DFT results

| formula | symmetry | lab value | theory | remark | longitudinal acoustic velocity (polycrystalline average) [km/s] | v_t (polycrystal) [km/s] | Debye temperature derived from elastic moduli [K] |
|---|---|---|---|---|---|---|---|
| rhombohedral Al2BiO6Sc | R3 | - | DFT (PBE) | - | 6.604 | 3.772 | 565.8 |
| Ga4Al2PN5 | C2 | - | PET-OMAD-S+D3(BJ) (machine-learned potential) | - | 7.482 | 4.116 | 594.1 |
| AsIn | - | longitudinal speed of sound = 4.35 km/s, transverse speed of sound = 2.35 km/s, Debye temperature = 262 K | DFT (PBE) | doubtful: the k-mesh, or the interpolation on it, may be too coarse | 3.778 | 1.952 | 209.5 |
| ClNa | - | longitudinal speed of sound = 4.6 km/s (halite), transverse speed of sound = 2.61 km/s (Voigt-Reuss-Hill average of measured elastic constants), Debye temperature = 322 K | DFT (PBE) | - | 4.502 | 2.595 | 301.5 |
| cubic HNa | Fm-3m | - | PBEsol+D3 | - | 5.840 | 3.746 | 517.5 |
| cubic Ag3Na5Se4 | P-43m | - | DFT-LDA | - | 3.822 | 1.980 | 236.0 |
| zinc-blende BSb | - | - | DFT (PBEsol) | - | 5.994 | 3.753 | 471.1 |
| cubic InN | F-43m | InN (P63mc): Debye temperature = 660 K (298 K) | vdW-DF-C09 | doubtful | 5.253 | 2.625 | 348.3 |
| tetragonal ordered CdTe0.25Se0.5S0.25 | P-42m | - | PBEsol+D3(BJ) | - | 3.631 | 1.589 | 176.3 |
| monoclinic AlGa3In2P6 | Pm | - | PET-OMat-S (machine-learned potential) | - | 5.564 | 3.177 | 371.7 |
| AsGa | - | longitudinal speed of sound = 5150 m/s, transverse speed of sound = 3.35 km/s (single crystal, 300 K, piezoelectrically active shear mode), Debye temperature = 360 K (effective value at 300 K) | GFN1-xTB (tight binding) | - | 4.279 | 2.292 | 263.8 |
| cubic ordered In0.25Ga0.75Sb | P-43m | - | PET-OMat-S+D3(BJ) (machine-learned potential) | - | 3.795 | 2.115 | 224.9 |
| orthorhombic InN3ScY | Pmmm | - | DFT (PBEsol) | - | 7.287 | 4.251 | 601.1 |
| A15 Nb3Pt | Pm-3n | - | r2SCAN+rVV10 | - | 5.512 | 2.831 | 364.2 |
| AlIn3P2AsSb | Pmm2 | - | PET-MAD-S 1.6+D3(BJ) (machine-learned potential) | - | 4.519 | 2.450 | 272.9 |
| cubic LiSbZn | - | - | DFT (r2SCAN) | - | 4.195 | 2.490 | 296.4 |
| orthorhombic AlAs3Ga2 | Cmc2_1 | - | DFT (PBEsol) | - | 5.142 | 2.910 | 338.8 |
| tetragonal AgCo | P4/nmm | - | DFT (PBEsol) | - | 4.694 | 2.329 | 325.6 |
| monoclinic Al6AsP2Sb3 | Cm | - | PET-OMAD-S (machine-learned potential) | - | 5.325 | 2.964 | 337.0 |
| monoclinic ordered Na0.5Li0.5Si2N3 | Cm | - | DFT (PBEsol) | - | 10.39 | 6.181 | 938.1 |
| rock-salt BaO | Fm-3m | longitudinal speed of sound = 4.489 km/s (rock salt, 280 K, adiabatic, Hill average of single-crystal constants, ultrasonic pulse), transverse speed of sound = 2.43 km/s (rock salt, 298 K, adiabatic, Hill average of single-crystal constants, ultrasonic pulse), Debye temperature = 320 K | PBE+D3(BJ) | - | 4.691 | 2.700 | 319.0 |
| triclinic C7Si5 | P1 | - | DFT (PBE) | - | 10.91 | 6.830 | 1063 |
| monoclinic ordered In0.5Ga0.25Al0.25Sb0.375As0.625 | Cm | - | PET-OMAD-S (machine-learned potential) | - | 4.080 | 2.226 | 244.4 |
| Sr | Fm-3m | longitudinal speed of sound = 2780 m/s, or 2.78 km/s (293 K), transverse speed of sound = 1520 m/s, Debye temperature = 148 K (calorimetric, low temperature) | SevenNet-l3i5 (machine-learned potential) | - | 2.679 | 1.595 | 138.4 |